Calculated properties

CoNiSi2 in P21/m, No. 11
functional: r2SCAN+rVV10
calculated band gap: 0.00 eV

In2AgAu3Sn3 in P3m1, No. 156, strained +4.5% in shear between [11-20] and [0001]
functional: r²SCAN
⟨dNN⟩: 2.806 Å
shortest In nearest-neighbour distance: 2.764 Å
longest In–neighbour distance in the first coordination sphere: 2.922 Å

Mo2W2S5Te3 in P3m1, No. 156
functional: HISS
calculated band gap: 0.33 eV

GeSi5 in C222, No. 21, biaxial ε∥ = +1.5%, (001) plane
functional: r²SCAN
electron band mass: 0.27 m_0

HfPt2S6 in C2/m, No. 12
functional: vdW-DF-C09
calculated lowest direct band-gap energy E_dir: 1.183 eV

C2N2O in Pbca, No. 61
functional: rVV10
calculated lowest direct band-gap energy E_dir: 4.836 eV

Ga4N2AsSb in Pmm2, No. 25
functional: DFT-LDA
volume per atom: 17.7 Å³/atom

Nb2Sn2S7Se in P3m1
functional: rVV10
remark: doubtful: it includes the strain energy of another functional's geometry
formation enthalpy: -0.61 eV/atom

Sc2MnAg in P4/mmm
functional: TM
remark: doubtful: it includes the strain energy of another functional's geometry
formation enthalpy: -0.06 eV/atom

Pb2Pt2SSe3 in P4mm, No. 99
functional: BEEF-vdW
lowest q = 0 optical phonon frequency ν_opt (minus sign if imaginary): 11.82 cm⁻¹

BaO4 in P2/m
functional: DFT-LDA
remark: doubtful: it includes the strain energy of another functional's geometry
formation enthalpy: -1.29 eV/atom

Hg2SeTe in P-4m2, No. 115
functional: SevenNet-l3i5+D3(BJ) (machine-learned potential)
volume per atom: 32.4 Å³/atom

WSn4S8Se2 in P3m1, No. 156
functional: HSE
DOS within ~0.4 eV of EF: 0.080 states/eV per atom

BaPbAu2As2 in P-3m1, No. 164
functional: r²SCAN
volume per atom: 25.5 Å³/atom

MgTiRh4Zn2 in P4/mmm, No. 123, ordered P4/mmm structure with 100% unlike-atom pairs
functional: GGA-PBEsol
volume per atom: 13.7 Å³/atom

La2Fe2O3S2 in I4/mmm, +2.4% uniaxial strain along [110]
functional: r²SCAN
remark: doubtful: two programs disagree under PBEsol
lattice parameter c: 17.82 Å
mean transverse normal strain: -0.775 %
experiment: unstrained La2Fe2O3S2 (tetragonal layered oxychalcogenide, I4/mmm): a = 4.045, c = 17.904 Å (290 K, neutron powder diffraction)

Ti3Ga3Al2 in Pmmm, No. 47
functional: GGA-PBEsol
volume per atom: 15.3 Å³/atom

ZrNb3Fe in R3m, No. 160
functional: revTPSS
DOS within ~0.2 eV of EF: 0.977 states/eV per atom

TaMoRuRh5 in Pmm2, No. 25
functional: DFT-LDA
DOS within ~0.2 eV of EF: 0.579 states/eV per atom

BaMg2P2 in I4/mmm, No. 139
functional: MACE-MPA-0 (machine-learned potential)
volume per atom: 24.1 Å³/atom

In3Sc2N5 in C2/m, No. 12
functional: r²SCAN
volume per atom: 12.2 Å³/atom

CoZrO3 in R-3, No. 148
functional: GGA-PBEsol
formation enthalpy: -2.23 eV/atom

Pb7Si in P-4m2, No. 115
functional: SevenNet-0 (machine-learned potential)
remark: doubtful: it relaxed to a cell whose proportions differ from the given one's by over 8%
formation enthalpy: 0.35 eV/atom

Mo2Co5NiAl4 in I4/mmm
functional: HSE
DOS within ~0.4 eV of EF: 0.307 states/eV per atom